DFT results

Formula; Symmetry; System; Method; Remark; Result; experiment
rhombohedral perovskite LaCuO3; -; substitutional Cd impurity at the Cu site, 25% Cd doping; DFT-PBEsol; -; density of states N(E) averaged over approximately EF ± 0.4 eV 0.282 states/eV per atom; -
TeAsCl; P63mc; sheet, 1 layer; r2SCAN+rVV10; -; effective mass of electrons 0.17 m_e; -
MoCoGe; -; thin (001)-oriented layer, roughly 14 angstroms thick, using the ordered phase's crystallographic axes; HISS; -; theoretical band gap 0.00 eV; -
BiNbO4(010); C2/c, #15; 5.6 Å thick; DFT-HSE06; -; theoretical smallest valence-to-conduction band gap at the same k-point 4.251 eV; bulk BiNbO4 (P-1): band gap 3.36 eV (powder, diffuse reflectance)
Co3PtNi2; -; (100) film, about 11 Å thick (on the ordered crystal's own axes), with Cu for the outermost Ni; DFT-HSE06; -; work function φ 4.07 eV; -
In4PAsSb2; I-42m; neutral As-on-Sb antisite, 32-atom cell; DFT-HSE06; -; theoretical E_LUMO − E_HOMO 0.165 eV; -
IrRhSn; Pnma; -; DFT-HSE06; -; volume 15.7 Å³ per atom; -
kesterite-type Cu2ZnSnSe4; -; -; N12-SX; doubtful; theoretical largest eigenvalue gap in the neighborhood of the Fermi level 0.765 eV; band gap 1.0 eV
Co4Pt3Pd2Ni; P4/mmm, #123; -; EAM (force field); -; volume 12.9 Å³ per atom; -
delta′-Ti2N; -; -; DFT-r2SCAN; -; "a 4.129 Å; lattice constant c 8.850 Å"; a = 4.14, c = 8.805 Å (diffraction)
Au2CuSn3(110); Cmcm, #63; 8.3 Å thick; DFT-PBEsol; -; E_surf 0.83 J m⁻²; -
Nb4BSi(101); P4/mcc, #124; 5.7 Å thick; MACE-MPA-0 (machine-learned potential); -; E_surf 2.44 J m⁻²; -
Cu6Zn5Ge; P2/m, #10; -; DFT-PBEsol; -; density of states N(E) averaged over approximately EF ± 0.4 eV 0.251 states/eV per atom; -
TaMoTe4; Pmn21, #31; 2D sheet, number of layers: 1; HSE06+D3(BJ); -; density of states N(E) averaged over approximately EF ± 0.2 eV 0.200 states/eV per atom; -
Ba2SrCaTe4; P2/m; -; DFT-HSE06; -; hole effective mass (harmonic mean over directions) 0.405 m_e; -
BiSb5Te9; P3m1; neutral Sb vacancy (site 3 of 5), 45-atom cell, from the pure elements; DFT (LDA); doubtful: it includes the strain energy of another functional's geometry; energy of formation 2.09 eV; -
Y8SbTe4Se3; R-3m; neutral Se vacancy, 32-atom cell; DFT-PBEsol; -; density of states N(E) averaged over approximately EF ± 0.4 eV 0.513 states/eV per atom; -
V6Ga2C(101); I4/mmm, #139; 13.2 Å thick; DFT-r2SCAN; -; work function φ 4.32 eV; -
Co5Pd4Ni; P3m1; -; AM05; -; "density of states N(E) averaged over approximately EF ± 0.4 eV 1.073 states/eV per atom; spin polarisation in the vicinity of the Fermi level -64.81 %; maximum atom-resolved spin moment 1.936 μ_B"; -
BaAgBiTe3; P21/m, #11; -; DFT-HSE06; -; volume 34.8 Å³ per atom; -
beta-FeSi2; -; substitutional Cl impurity at the Si site (site 1 of 2), 1-in-16 replacement; PBEsol+DMFT; -; "max. long-lived d moment (PM state) 0.191 μ_B; largest equal-time local magnetic moment of any d shell 1.631 μ_B"; -
SnSe; P21/m, #11; 2D sheet, 4-layer-thick film; DFT-r2SCAN; doubtful: the cells may differ in a second way, such as a distortion that only some of them made, so their differences needn't come from the stated change; electron affinity 3.54 eV; SnSe (orthorhombic (GeS-type, Pnma)): electron affinity 4.03 eV ((100) face, photoemission plus optical absorption)
chalcopyrite MgSiAs2; -; substitutional Cr impurity at the Si site, 1-in-16 replacement; ωB97X; -; "theoretical largest eigenvalue gap in the neighborhood of the Fermi level 5.344 eV; theoretical E_LUMO − E_HOMO 5.344 eV; net spin magnetization integrated over the cell 2 μ_B; maximum atom-resolved spin moment 2.940 μ_B"; undoped MgSiAs2 (I-42d): optical gap 1.83 eV (at an unstated temperature)
CaSbO4; P-1, #2; -; DFT-PBEsol; -; bulk modulus 98 GPa; -
Hf7Nb13MoW7C21; R3, #146; -; r2SCAN+SOC; -; density of states N(E) averaged over approximately EF ± 0.4 eV 0.310 states/eV per atom; -
HfPt4In; P21/m, #11; neutral In on the Hf site, supercell of 24 atoms; SOGGA11; -; density of states N(E) averaged over approximately EF ± 0.4 eV 0.437 states/eV per atom; -
In3Ga5P2As6; P1, #1; substitutional Mg impurity at the In site (site 3 of 3), 1-in-6 replacement; DFT-r2SCAN; doubtful; substitution energy 0.04 eV; -
V6RhGa; Pm-3, #200; neutral vanadium vacancy, supercell of 32 atoms; DFT-HSE06; -; density of states N(E) averaged over approximately EF ± 0.4 eV 0.680 states/eV per atom; -
HfZr3Sn2N2; P3m1, #156; substitutional Ti impurity at the Zr site (site 1 of 3), 1-in-12 replacement; optB88-vdW; doubtful; density of states N(E) averaged over approximately EF ± 0.4 eV 0.503 states/eV per atom; -
InAl3P3As; P1, #1; substitutional Sn impurity at the Al site (site 2 of 3), 1-in-12 replacement; MACE-MPA-0+D3(BJ) (machine-learned potential); -; substitution energy 0.93 eV; -
MnCr2Se4; P-1, #2; neutral Mn vacancy, supercell of 28 atoms; DFT-PBEsol; doubtful: the moment doesn't fit the electron count, so bands are partly filled on this k-mesh; "net spin magnetization integrated over the cell 3.349 μ_B; maximum atom-resolved spin moment 3.876 μ_B"; -
Rb2MgMnF6; P4/mmm, #123; -; SevenNet-0+D3(BJ) (machine-learned potential); not the ground state; "second-order elastic constant C44 31.93 GPa; νH 0.268; vL (polycrystal) 5.100 km/s; isotropic aggregate VS 2.869 km/s; θD from the mean sound velocity 387.6 K"; -